DFT results

Crystal, Symmetry, System, Functional, Remark, Calculated bandgap [eV], observed
tetragonal CaCu2GeS4, "I-42m, no. 121", -, GGA-PBEsol, -, 1.18, -
tetragonal MoTa2C2Si, "I4mm, no. 107", -, MS0, -, 0.00, -
orthorhombic InRu2Zr, "Cmmm, no. 65", -, r²SCAN, -, 0.00, -
Ba2RuAlO6, Fm-3m, -, HSE, not the ground state, 1.88, -
AlGaNP, P1, -, BEEF-vdW, -, 0.00, -
half-Heusler IrTiSb, -, "under uniaxial strain of +2.4% in the [110] direction, other dimensions fixed", HSE, -, 1.64, unstrained IrTiSb (F-43m): optical gap = 2.4 eV (diffuse reflectance)
orthorhombic AgNiC4N4, "Cmcm, no. 63", -, GGA-PBEsol, doubtful: the gap is so narrow that the bands may be crossed or inverted, 0.14, -
monoclinic RhBiI6, "C2, no. 5", "under uniaxial strain of -2.25% in the [100] direction, other dimensions fixed", DFT-LDA, -, 0.95, -
NaAgSeTe2, C2/c, -, GW (G₀W₀@r2SCAN), doubtful, 0.53, -
Al3N2Sb, I-4m2, -, GGA-PBEsol, -, 0.00, -
tetragonal ZrLuGe, "P4/nmm, no. 129", -, HSE, -, 0.00, -
tetragonal SnSi11, "P-4m2, no. 115", -, GFN1-xTB (tight binding), -, 0.26, -
Ba4PdPt3Te4, C2, -, HSE, doubtful, 0.39, -
Mg2Sn4Te2SSe3, Cm, -, HSE, "doubtful: the k-points may have missed a band edge, or a crossing of bands", 0.22, -
orthorhombic Al2BAs3, "Imm2, no. 44", -, TM, -, 0.74, -
orthorhombic Zn3Rh6NbHf2, "Immm, no. 71", -, r²SCAN, -, 0.00, -
triclinic NSe2O, "P-1, no. 2", -, TASK, -, 1.32, -
trigonal ScLiTe2, "P-3m1, no. 164", -, HSE, -, 1.24, -
orthorhombic Th2NiMgN4, "Pmm2, no. 25", -, HSE, doubtful, 0.85, -
monoclinic Cu2CaSeS, "C2/m, no. 12", -, HSE, -, 2.05, -
MgSiPAs, I212121, -, r2SCANh, -, 2.02, -
orthorhombic Zn3Ca2SrBa6, "Cmm2, no. 35", -, mBEEF, -, 0.00, -
tetragonal Au4YMg3, "P4/mmm, no. 123", using the Mg3YPd4 cell parameters, r²SCAN, -, 0.00, -
rhombohedral Ga2In3P4Sb, "R3m, no. 160", -, N12, -, 0.00, -
Sb2GeO5, Cmc21, -, LC-ωPBE, -, 8.74, -
monoclinic VSnS4, "P2/m, no. 10", -, DFT-LDA, -, 0.00, -
CdI2-type hafnium disulfide, -, -, GW (G₀W₀@LDA), -, 2.04, "band gap = 2.06 eV (an indirect gap, at 20 K, by optical transmittance and thermoreflectance, on a single crystal)"
W4NbC5, Amm2, -, HSE, -, 0.00, -
hexagonal AuRbI2, "P6_3/mmc, no. 194", -, MS2, -, 3.50, -
ferroelectric lithium tantalate, "R3c, no. 161", at 10 gigapascals, HSE, -, 5.68, LiTaO3 (R3c) at ambient pressure: band gap = 4.7 eV
trigonal SnPb5S5Te, "P3m1, no. 156", "(11-20)-plane biaxial strain: -3%, cell clamped out of plane", M06-SX, -, 0.00, -
Ti2NiAg, Fm-3m, -, GGA-PBEsol, -, 0.00, -